Computed values

Ba3SeTe2 [#187], on the lattice of Pb3SeTe2 / PBEsol / isotropic shear modulus μ (Hill approximation) 18.01 GPa / polycrystalline Young's modulus (Hill) 50.21 GPa / second-order elastic constant C11 83.85 GPa / second-order elastic constant C12 75.55 GPa / second-order elastic constant C13 71.97 GPa
Na5VF9 [#26] / r²SCAN / net spin moment 0.07 μ_B/atom
Mo4Se4TeS3 [Cm], +2% uniaxial strain along [100] / PBE+D3(BJ) / calculated minimum direct band gap 1.074 eV
CaMgW2S8 [I-4] / PET-OMAD-S (machine-learned potential) (remark: without LO-TO splitting) / top zone-centre optical mode 465 cm^-1
Hf3NbO8 [I-42m], -1.5% uniaxial strain along [001] / PBE (remark: doubtful: the average over energy may be far from the value at the Fermi level itself, and can even change the other way) / electronic density of states near the Fermi level (within about 0.4 eV) 0.340 states/eV per atom
Sn4GeSTe4 [R3m] / PBE+SOC (remark: doubtful: it includes the strain energy of another functional's geometry) / ΔHf -0.29 eV per atom
GeSi3 [#160] / r²SCAN / calculated E_gap 0.73 eV
InBP2 [#115] / PBEsol / ΔHf 0.04 eV per atom
SrMn2As2 [#164], no spin / PBEsol / cell volume per atom 18.7 Å³/atom
Zn2SSe [#160], at 3 GPa / PBE / relative enthalpy ΔH vs. the P3m1 polymorph -1.91 meV per atom
Ti2SiGe [#12] / PBE+SOC / electronic density of states near the Fermi level (within about 0.2 eV) 0.533 states/eV per atom
WMo [R3], -3.6% biaxial strain in the (10-10) plane / r²SCAN / unit-cell edge length c 8.425 angstrom / theoretical density 14.95 g/cm³ / average nearest-neighbor distance 2.551 angstrom / smallest first-neighbour distance of tungsten 2.480 angstrom / distance from tungsten to the furthest atom in its first coordination sphere 3.207 angstrom / strain component in the direction normal to (10-10) 4.061 %
AuSn2 [#225] / PBEsol (remark: without LO-TO splitting) / top zone-centre optical mode 117 cm^-1
HfZrO4 (HZO) [#115], at 9 GPa / vdW-DF / min. optical phonon freq. at Γ (imag. as negative) 99.51 cm^-1
GeBiSbS4 [#160], +1% biaxial strain in the (0001) plane / revTPSS (remark: doubtful: the gap is so narrow that the bands may be inverted) / hole effective mass (harmonic mean over directions) 0.576 m_0
Fe5Co3Pt2 [#123], -3% biaxial strain in the (001) plane / PW91 / electronic density of states near the Fermi level (within about 0.2 eV) 0.741 states/eV per atom / spin polarization around the Fermi energy -55.07 % / largest atomic spin magnetic moment 2.935 μ_B
SrZrRu6Si4 [P6/mmm], at 4 GPa / PBE / electronic density of states near the Fermi level (within about 0.4 eV) 0.822 states/eV per atom
LaMnAu2 [#123], +1% biaxial strain in the (001) plane / PBEsol / net spin moment 1.03 μ_B/atom
Cs2ZrBr3I3 [R3m], +3% biaxial strain in the (0001) plane, other dimensions held / r²SCAN (remark: doubtful) / me* 1.73 m_0
Pb2PtMoH12 [#12] / PBE / cell volume per atom 11.9 Å³/atom
NbWS4 [#187], -1% biaxial strain in the (0001) plane / PBE+D3(BJ) / min. optical phonon freq. at Γ (imag. as negative) 28.98 cm^-1
PtAgCu2 [#166], +1.6% uniaxial strain along [0001] / PBE / cell volume per atom 14.6 Å³/atom
defect chalcopyrite mercury gallium selenide [#82], +1.5% uniaxial strain along [001] / PBEsol / ⟨ε⊥⟩ -0.580 %
hexagonal potassium bismuthide [#194] / r²SCAN / cell volume per atom 45.2 Å³/atom; vs expt.: volume 45.17 Å³/atom (diffraction)